Computed values

Task: estimate the r2SCAN+D3(BJ) result for ordered InSe0.75S0.25 (space group R3m, rhombohedral) (-1% biaxial strain in the (0001) plane).
Answer: mean atomic volume 28.4 Å³ per atom

Task: estimate the DFT (r2SCAN) result for In7AlAs8 (space group R3m).
Answer: mean atomic volume 27.8 Å³ per atom

Q: What does PET-MAD-S 1.6 (machine-learned potential) give for MoSiGe (space group P3212) (+1.5% biaxial strain in the (0001) plane)?
A: The mean atomic volume is 14.4 Å³ per atom.

Task: estimate the BEEF-vdW result for Pb2GeSiO8 (space group C2/m, monoclinic).
Answer: mean atomic volume 11.7 Å³ per atom

Q: What does Stillinger-Weber (force field) give for CdHg5S4Te2 (space group P3m1)?
A: The mean atomic volume is 27.5 Å³ per atom.

Q: What does DFT (r2SCAN) give for In2AlN3 (space group P-3m1)?
A: The mean atomic volume is 11.2 Å³ per atom.

Q: What does hybrid DFT (HSE06) give for TaNb3As4O4 (space group Cm, monoclinic)?
A: The mean atomic volume is 19.9 Å³ per atom.

Task: estimate the HSE12 result for Ca3Ag2Zn (space group P2/m, monoclinic).
Answer: mean atomic volume 26.2 Å³ per atom

As measured, YNi2Si2 (I4/mmm) has a volume of 14.97 Å³/atom (diffraction).
Q: What does LDA+U give for YNi2Si2 (space group I4/mmm)?
A: The mean atomic volume is 14.2 Å³ per atom.

Task: estimate the BLYP result for Li3Zr3PdPt2Ga3 (space group Imm2, orthorhombic).
Answer: mean atomic volume 16.7 Å³ per atom

Task: estimate the rVV10 result for Pd2Tl3 (space group P-3m1, trigonal).
Answer: mean atomic volume 23.7 Å³ per atom

Q: What does MACE-MPA-0 (machine-learned potential) give for NaO2Cl (space group C2/c, monoclinic) (+0.5% uniaxial strain along [001])?
A: The mean atomic volume is 16.0 Å³ per atom.

Q: What does hybrid DFT (HSE06) give for WTiZrSnS8 (space group P-1, triclinic)?
A: The mean atomic volume is 22.1 Å³ per atom.

Q: What does DFT (r2SCAN) give for Ba2MgBi2 (space group Cmc2_1, orthorhombic)?
A: The mean atomic volume is 40.6 Å³ per atom.

Q: What does rev-vdW-DF2 give for Ti2NiH2 (space group I4/mmm, tetragonal)?
A: The mean atomic volume is 9.6 Å³ per atom.

Q: What does DFT (r2SCAN) give for KBaHgBi (space group F-43m, cubic)?
A: The mean atomic volume is 37.1 Å³ per atom.

Task: estimate the HSE06+D3(BJ) result for Cu2VTeS3 (space group Cm, monoclinic) (+1.5% biaxial strain in the (001) plane).
Answer: mean atomic volume 20.6 Å³ per atom

Task: estimate the DFT (r2SCAN) result for MgCN2 (space group R-3m) (+1% biaxial strain in the (11-20) plane).
Answer: mean atomic volume 11.0 Å³ per atom

Q: What does GAM give for ScRh3C (space group Pm-3m)?
A: The mean atomic volume is 13.7 Å³ per atom.

Task: estimate the MS-B86bl result for W3Ta (space group Pm-3n, cubic).
Answer: mean atomic volume 16.5 Å³ per atom

Q: What does BEEF-vdW give for Ge2STeSe2 (space group Cm, monoclinic) (remark: doubtful: it relaxed to a cell whose proportions differ from the given one's by over 8%)?
A: The mean atomic volume is 36.2 Å³ per atom.

Q: What does PET-OMat-S+D3(BJ) (machine-learned potential) give for Y2Cl2IBr3 (space group P1, triclinic)?
A: The mean atomic volume is 35.1 Å³ per atom.

Q: What does AM05 give for gamma-MoC (space group P-6m2, hexagonal) (-2% biaxial strain in the (0001) plane)?
A: The mean atomic volume is 9.8 Å³ per atom.

Task: estimate the r2SCAN+SOC result for ordered ScP0.25As0.75 (space group Cmmm, orthorhombic) (-1.5% uniaxial strain along [010]).
Answer: mean atomic volume 19.9 Å³ per atom